Li6Hf2O7 [C2/c], -1.5% biaxial strain in the (001) plane by PET-OMat-S (machine-learned potential) -> E_strain 4.112 meV per atom, average in-plane normal stress (+ tensile, − compressive) -4.296 GPa
Hf3Nb2O10 [I4/mmm], -1.2% biaxial strain in the (001) plane by DFT-r2SCAN -> lattice constant a 3.510 angstrom, unit cell dimension c 25.07 angstrom, D_calc 9.476 g cm⁻³, mean distance to the closest neighbouring atom 2.153 angstrom, minimum first-shell coordination distance d_min of O 2.147 angstrom, longest O–neighbour distance in the first coordination sphere 2.528 angstrom
V2TiLiO6 [Cm] by DFT-PBE (remark: doubtful: it includes the strain energy of another functional's geometry) -> formation energy per atom -2.47 eV per atom
cubic SnTiO3 [Pm-3m] by PBE+U -> K0 172 GPa; vs experiment: SnTiO3 (R-3): bulk modulus = 23 GPa (synchrotron powder diffraction in a diamond anvil cell to 19 GPa)